Calculated properties

tetragonal CaMg$_2$Ag$_2$ [I4/mmm] by N12 => lowest optical phonon frequency at Γ (imaginary shown as negative) 88.27 cm^-1
tetragonal InBN$_2$ [P$\bar{4}$m2], pressure: 3 GPa by r²SCAN => ΔV/V -1.315 %
cubic scandium nitride, under biaxial strain of +3% in the (110) plane by HSE06 => lowest optical phonon frequency at Γ (imaginary shown as negative) 219.6 cm^-1
cubic Li$_2$RuIn [F$\bar{4}$3m] by HSE12 => C44 50.97 GPa, Poisson's ratio (Voigt–Reuss–Hill average) 0.346
rhombohedral Ba$_2$SrCa$_3$As$_6$ [R32] by HSE06 => highest Γ-point phonon frequency of the simulation cell 232.7 cm^-1, mixing energy relative to BaCaAs$_2$ and SrCaAs$_2$ in the P$\bar{6}$m2 structure 6.178 meV/atom
MoSi2-type Au$_2$Al [I4/mmm], ε_[110] = +0.8%, uniaxial by PET-OMat-S (machine-learned potential) => lowest optical phonon frequency at Γ (imaginary shown as negative) 72.75 cm^-1
Rb2AuCuSe2 [C2/m] by GGA-PBEsol => isotropic aggregate V$_S$ 1.188 km s⁻¹, Debye temperature from elastic constants 122.8 K
hexagonal diamond (carbon) by vdW-DF2 => volume 5.9 Å3/atom; vs experiment: volume 5.66 Å³/atom (diffraction)
trigonal CaInVF$_6$ [P312], ε_[0001] = -2.25%, uniaxial by HSE06 (remark: doubtful: two programs disagree under PBEsol) => c 5.710 Å
orthorhombic WInO$_4$ [Cmmm] by r²SCAN => electronic density of states near the Fermi level (within about 0.2 eV) 0.183 states/eV per atom
orthorhombic AuSn [Pnma] by GGA-PBEsol => electronic density of states near the Fermi level (within about 0.2 eV) 0.419 states/eV per atom
BeInAlTeSe3 [P1], at 6 GPa by GGA-PBEsol (remark: without LO-TO splitting) => highest Γ-point phonon frequency 526 cm^-1
tetragonal BaMn$_2$Bi$_2$ [I4/mmm] by BEEF-vdW => magnetic moment per atom 0.00 Bohr magnetons per atom
orthorhombic Si$_2$GeP$_4$ [Imma] by GGA-PBEsol => volume 17.5 Å3/atom
PdPt3Al8 [Pm-3m] by PET-OMAD-S (machine-learned potential) => volume 17.1 Å3/atom
cubic CoCu$_7$ [Fm$\bar{3}$m] by HSE06 (remark: not the ground state; doubtful) => volume 12.1 Å3/atom